| Crystal | Symmetry | System | lab value | Functional | Remark | Result |
|---|---|---|---|---|---|---|
| CH₃C on Al/Rh-terminated RhAl(110) | - | - | - | rev-vdW-DF2 | this method missed its lab check | formation energy ΔEf with respect to gaseous CH₄ and H₂ 2.18 eV |
| zincblende aluminum phosphide | - | H_{P} center, q = 0, H displaced into an interstitial–vacancy-like geometry, n_def = 1 × 10²⁰ cm⁻³ | - | r2SCAN + T-matrix and Boltzmann transport | this method missed its lab check | LTC at 300 K with the defect modelled solely by its mass difference ΔM 80.8 W m⁻¹ K⁻¹; lattice thermal conductivity κL at 300 K including only the force-constant perturbation of the defect 35.7 W m⁻¹ K⁻¹ |
| gaseous SMe2 | - | - | - | PBE0-D3(BJ) | - | interatomic distance between the central sulfur atom and the carbon atom of the ligand 1.796 Å; intrinsic atomic orbital charge on the central S 0.11 e; central-atom S charge from Bader charge analysis 0.03 e |
| CH₂(ads) → CH(ads) + H(ads) on Si-terminated PtSi(011) (axes b < a < c) | - | - | - | r2SCAN+rVV10//rev-vdW-DF2 | the same calculation in rev-vdW-DF2 missed its lab check | Ea from the adsorbed reactant 1.89 eV |
| the reaction IrF6(g) + 4 Al(CH3)3(g) → IrAl(s) + 3 Al(CH3)F2(g) + 9 CH3(g) | - | - | - | CCSD(T) with measured sublimation enthalpies and rev-vdW-DF2's formation energy of the solid | - | change in enthalpy on reaction, ΔH, at 298 K -2.98 eV |
| clean TiN(100) | - | tricarbonyl(trimethylenemethane)ruthenium adsorbed on a full inhibitor layer of 3-hexyne (bound by hexyne → C6H9* + ½ H2; 2.8 per nm²), less one molecule per cell,, A = 1.78 nm² per cell | - | r2SCAN+rVV10 | not checked against measurements; its electronic state is in doubt | adsorption energy of the intact molecule, negative when bound -0.86 eV |
| Ru(0001) surface with a (2×2) quarter-monolayer oxygen overlayer at hcp sites and 23.8 subsequently adsorbed fluorine atoms per nm² | - | surface area of 1.01 nm² per cell | - | r2SCAN+rVV10 | a rebuilt layer, which a real surface needn't reach | mean net Bader charge before modification, lifted surface Ru atoms bonded to 5 added F atoms 0.24 e; mean Bader charge after the modification, lifted surface Ru bonded to 5 F of the added atoms 2.27 e; Ru–O bond length before modification, averaged over the intact back bonds of raised surface Ru bonded to 5 added F 1.997 Å; Ru–O bond length following modification, averaged over the intact back bonds of raised surface Ru bonded to 5 added F 1.814 Å |
| gaseous SnH2(iPr) | - | name: dihydrido(isopropyl)tin | - | ωB97X-D3(BJ) | - | E_ZPE 2.885 eV |
| the coincidence interface of Si-terminated NiSi2(111) with N-terminated TiN(111) | - | matched at 7:12 surface cells, rotated by 10.9°, TiN strained by -2.8% and -2.8% | - | RPBE | not checked against measurements; an idealized interface; a lower structure may exist | work of separation on the NiSi₂ side of the interface, with the NiSi₂ interfacial layer left behind 1.88 J m-2 |
| NbCl₅ adsorbate on a distorted, bare cubic TaN(100) slab | - | adsorbed without dissociation, 0.65/nm² | - | vdW-DF2 | distant slab atoms move, so it may depend on the cell's size; the thin slab distorts; the surface is metastable, as it has a lower form | shortest Nb(adsorbate)-Ta(surface) bond length 2.89 Å |
| α-alumina | R-3c | Mg_{Al} center, BTE-RTA, T = 300 K, q = -1, n_def = 1e20 cm⁻³, carrier-phonon scattering not included | - | r2SCAN + T-matrix and Boltzmann transport | this method missed its lab check on dopants that give free carriers; the defect's scattering is probably a little low | frequency below which phonons carry 50% of the heat 4.8 THz; phonon mean free path at 50% cumulative thermal conductivity 54 nm |
| As dangling-bond centre with one As, one Ga and one In neighbour near the interface of Al₂O₃ and As-terminated In₀.₅Ga₀.₅As(001) | - | top interface Al₂O₃/In₀.₅Ga₀.₅As(001) with As termination, no. 1, 0.9 Å on the In₀.₅Ga₀.₅As side | - | HSE06 | one site in one model; one charge is only metastable; the carrier is trapped on other atoms nearby; this method failed its lab check on Si and SiC | +1/0 trap level above the In₀.₅Ga₀.₅As valence band edge -0.33 eV |
| amorphous In-Zn-O with In:Zn = 1:5 | - | Zn atom (neighbours O at 1.96, 2.02 and 2.03 Å; H at 1.66 Å; nearest metal Zn at 2.83 Å; 1.66 Å from the defect) at an O vacancy holding one H (charge +1; as H on metal; the missing O was bonded to 4 Zn; nearest metals Zn at 2.0 Å, Zn at 2.1 Å, Zn at 2.2 Å, Zn at 2.6 Å and Zn at 3.6 Å) | - | r²SCAN | such values missed their lab check; a learned potential made the glass; includes a lasting rearrangement of the glass | electric quadrupole interaction constant C_Q(⁶⁷Zn) -18.7 MHz; electric field gradient asymmetry parameter 0.89 |
| wurtzite-type GaN with calcium substituted on 8.33% and silicon on 8.33% of the cation sites | - | (0001) film, biaxial strain ε = +2%, one quasi-random cation arrangement in a Ga₄₀Ca₄Si₄N₄₈ cell | - | r2SCAN+rVV10 | - | average Born effective charge of N perpendicular to the c axis -2.68 e; mean c-axis Born effective charge of N -2.78 e |
| the gas-phase dissociative ionization e⁻ + Sn(iPr)(NMe2) → Sn(NMe2)⁺ + iPr + 2 e⁻ | - | - | - | ωB97M-V//ωB97X-D3(BJ) | not checked against measurements | 0 K thermochemical threshold energy 8.38 eV |
| rutile tin dioxide | P4₂/mnm | F_{O}–Vac_{Sn} complex, net charge -3 e | - | r²SCAN | such values missed their lab check | O 1s EB(defective) − EB(pristine) in the initial-state picture for an atom 2.2 Å from the defect centre -2.36 eV; initial-state O 1s core-level binding-energy shift relative to the perfect crystal, averaged over 2 atoms 2.4 Å from the defect center -2.35 eV; O 1s EB(defective) − EB(pristine) in the initial-state picture for an atom 2.7 Å from the defect centre -2.68 eV; initial-state O 1s core-level binding-energy shift relative to the perfect crystal, averaged over 2 atoms 3.1 Å from the defect center -0.81 eV; initial-state O 1s core-level binding-energy shift relative to the perfect crystal, averaged over 2 atoms 3.2 Å from the defect center -0.89 eV; O 1s EB(defective) − EB(pristine) in the initial-state picture for an atom 3.3 Å from the defect centre -2.70 eV |
| a 6-atom Ag cluster on α-cristobalite SiO2(101) with 4.9 F per nm² | - | lowest form found, unreacted with the surface | - | r2SCAN+rVV10 | this method missed its lab check; the program warned about an electronic state | energy required to detach a single atom from the cluster onto the bare surface as an isolated adatom 2.31 eV |
| AlMe2Cl on clean RuAl(110) | - | adsorbed without dissociation, 1.00/nm² | - | vdW-DF2 | at best metastable, as a reacted form is lower in r2SCAN+rVV10 | shortest Al(adsorbate)-Ru(surface) bond length 2.75 Å |
| bare Cu(111) | - | C atom (bonded to H and 2 C; one of 3 alike) of intact adsorbed benzaldehyde, coverage 1.14 per nm² | - | PBEsol ΔSCF on r2SCAN+rVV10 geometries | not checked against measurements | core-level C 1s binding-energy shift (relative to C bonded to H and 2 C in gaseous benzaldehyde, 1.39 and 1.39 Å from its heavy neighbours, after adding the adsorbate-free surface's work function) -1.56 eV |
| IGZO | P2/m | Vac_{In}–Vac_{O} complex, Ga and Zn ordered in rows, charge 0, spin 1/2, on the In site with 6 O at a mean 2.19 Å and the O site with 3 In and 1 Zn at a mean 2.12 Å, about Cs symmetry, nucleus: Ga with 5 O at 1.87 to 2.17 Å, 4.81 Å from the atom with the most spin, mean of 2 alike | - | HSE06 | the isotropic part lacks core polarization | principal value of A(⁶⁹Ga) closest to zero -2.63 MHz; ⁶⁹Ga A-tensor eigenvalue of intermediate magnitude -3.23 MHz; largest-magnitude principal value of the ⁶⁹Ga hyperfine tensor -3.28 MHz |
| pair of neutral Sc and Lu atoms in vacuum | - | most stable electronic state found, E = 0 for the dissociated atoms | - | scalar-relativistic CCSD(T) | not checked against measurements | pair potential V(r) at r = 1 Å 133.9 eV; pair potential V(r) at r = 1.1 Å 86.23 eV; pair potential V(r) at r = 1.2 Å 56.36 eV; pair potential V(r) at r = 1.3 Å 37.35 eV; pair potential V(r) at r = 1.4 Å 24.86 eV; pair potential V(r) at r = 1.5 Å 16.59 eV |
| Bi₂Pb₂Te₅ | P-3m1 | - | a = 4.42, c = 17.86 Å | r²SCAN | without dispersion, so weakly bound layers or chains may lie too far apart | a 4.470 Å; unit cell dimension c 19.050 Å |
| gaseous WMe⁺ | - | cation of: methyltungsten | - | ωB97M-V//ωB97X-D3(BJ) | - | 2S+1 (ground state) 5 |
| Si₀.₅Ge₀.₅(100)-(2×1) with its dimer atoms each bearing one H | - | etch step (*Ge)(*GeH)(*Si)SiH + HF(g) + HF(g) → (*Ge)(*GeH)(*Si)SiF + HF(g) + H2(g) (HF replacing H, with a second HF as the proton's relay), initial Si site coordination: 1 H at 1.49 Å + 1 Si at 2.36 Å + 2 Ge at 2.40/2.45 Å, A_cell = 1.22 nm² | - | ωB97M-V//r2SCAN+rVV10 with a CCSD(T) cluster correction | not checked against measurements; one random arrangement of the alloy | E_ads of both molecules together before reaction (negative if bound) -0.45 eV; ΔE_rxn (separated reactants → separated products) -0.93 eV; final-state energy before desorption, relative to the separated reactants -1.34 eV; total desorption energy of both gaseous products 0.41 eV |